DFT results

DFT (r2SCAN) gives Li7CuF8 (space group Fm-3m, #225) a cell volume per atom of 8.6 Å³ per atom.
DFT (r2SCAN) gives NaNb2O4 (space group Pmmn, #59) a cell volume per atom of 13.0 Å³ per atom.
DFT (r2SCAN) predicts that AuScS2 (space group R-3m) has a cell volume per atom of 22.7 Å³ per atom.
hybrid DFT (HSE06) predicts that Lu3TaV7SiO24 (space group P1) has a cell volume per atom of 11.6 Å³ per atom.
r2SCAN+rVV10 gives ordered BeTe0.25Se0.75 (space group P3m1, #156) a cell volume per atom of 18.4 Å³ per atom.
r2SCANh gives Sr16Ti6IrTaO32 (space group P2/m, #10) a cell volume per atom of 13.7 Å³ per atom.
r2SCAN+U gives Mg2ZrV2O6 (space group Pnma) a cell volume per atom of 10.8 Å³ per atom.
DFT (r2SCAN) gives Tb2Ge2O7 (space group C2/m, #12) a cell volume per atom of 14.2 Å³ per atom. In the lab, Tb2Ge2O7 (P41212) shows a volume of 13.32 Å³/atom (diffraction).
DFT (r2SCAN) gives Hf2VCrSi2 (space group P-4m2, #115) a cell volume per atom of 15.9 Å³ per atom.
DFT (r2SCAN) predicts that MgPdSn (space group F-43m, #216) has a cell volume per atom of 20.8 Å³ per atom.
HSEsol gives CaAs2O6 (space group P-31m, #162) a cell volume per atom of 11.2 Å³ per atom.
DFT (r2SCAN) gives Y2TaGeC2 (space group P6_3/mmc, #194) a cell volume per atom of 16.5 Å³ per atom.
r2SCAN+rVV10 gives BiZn6IO12 (space group R-3, #148) a cell volume per atom of 11.4 Å³ per atom.
r2SCAN+rVV10 gives Th4Ge3Bi (space group R-3m) a cell volume per atom of 29.4 Å³ per atom.
DFT (r2SCAN) predicts that Sr3SnO (space group P6_3/mmc, #194) has a cell volume per atom of 27.9 Å³ per atom.
DFT (r2SCAN) gives RbLa3Hf4Sb2Te2O24 (space group P1) a cell volume per atom of 13.6 Å³ per atom.